Computed values

monoclinic Cs1 F6 Ge2 Rb1 (Pm, No. 6) by PET-MAD-S 1.6 (machine-learned potential) => mean atomic volume 21.0 A^3/atom
M'-LuTaO4 (P2/c, No. 13) by GGA-PBEsol => mean atomic volume 11.7 A^3/atom [observed: volume = 11.92 Å³/atom (diffraction)]
TiPdGe (F-43m) by BEEF-vdW => mean atomic volume 17.9 A^3/atom [observed: TiPdGe (P-62m): volume = 15.52 Å³/atom (293 K, diffraction)]
tetragonal As2 Ga4 P1 Sb1 (P-4m2, No. 115) by GGA-PBEsol => mean atomic volume 23.4 A^3/atom
Na2CaSnSTe3 (Cm), +3% biaxial strain in the (100) plane by GGA-PBEsol => mean atomic volume 37.2 A^3/atom
Pb2SeTe (R-3m) by GFN1-xTB (tight binding) => mean atomic volume 28.0 A^3/atom
rhombohedral Br2 Pb2 S1 (R-3m, No. 166) by LDA => mean atomic volume 29.4 A^3/atom
orthorhombic B1 In1 P1 Sb1 (Pmm2, No. 25) by r²SCAN+D4 => mean atomic volume 21.1 A^3/atom
cubic In1 Ir1 (Pm-3m, No. 221) by PET-OMAD-S (machine-learned potential) => mean atomic volume 16.6 A^3/atom
hexagonal C2 In1 Se1 Zr4 (P-6m2, No. 187) by LDA => mean atomic volume 16.7 A^3/atom
monoclinic As1 La4 P1 Sb2 (P2/m, No. 10), +1% [001] uniaxial strain by HISS+SOC => mean atomic volume 31.8 A^3/atom
orthorhombic B4 In1 Sb5 (Imm2, No. 44) by SevenNet-0 (machine-learned potential) => mean atomic volume 20.9 A^3/atom
zinc-blende LaN by GGA-PBEsol => mean atomic volume 21.3 A^3/atom [observed: LaN (Fm-3m): volume = 18.62 Å³/atom (diffraction)]
trigonal Al2 As1 Ga1 P2 (P3m1, No. 156), -1% [11-20] uniaxial strain by r²SCAN => mean atomic volume 21.1 A^3/atom
Hg2ZnSe3 (Cm) by HSE06 => mean atomic volume 27.3 A^3/atom
Ba2SrNa (F-43m) by GGA-PBEsol => mean atomic volume 51.5 A^3/atom
cubic Ag7 Ir1 (Fm-3m, No. 225), +1.5% (001) biaxial strain by r²SCAN => mean atomic volume 16.9 A^3/atom
tetragonal Cd1 Hg1 Te2 (P-4m2, No. 115), (4+4) SL by GGA-PBEsol => mean atomic volume 34.4 A^3/atom
3R-NbSe2 (R3m), -1% biaxial strain in the (0001) plane by r²SCAN+D3(BJ) => mean atomic volume 21.7 A^3/atom [observed: unstrained NbSe2 (R3m): volume = 21.62 Å³/atom (diffraction)]
zinc-blende SiGe by SevenNet-l3i5 (machine-learned potential) => mean atomic volume 21.9 A^3/atom
tetragonal B1 Ni2 (I4/mcm, No. 140) by PET-MAD-S 1.6 (machine-learned potential) => mean atomic volume 8.6 A^3/atom [observed: volume = 8.82 Å³/atom (diffraction)]
cubic Cu3 V1 (Pm-3m, No. 221) by SCAN => mean atomic volume 12.5 A^3/atom
RhAl4 (R-3m) by SevenNet-l3i5 (machine-learned potential) => mean atomic volume 15.9 A^3/atom
BaSrSnTe3 (C2/m) by MACE-MPA-0 (machine-learned potential) => mean atomic volume 38.7 A^3/atom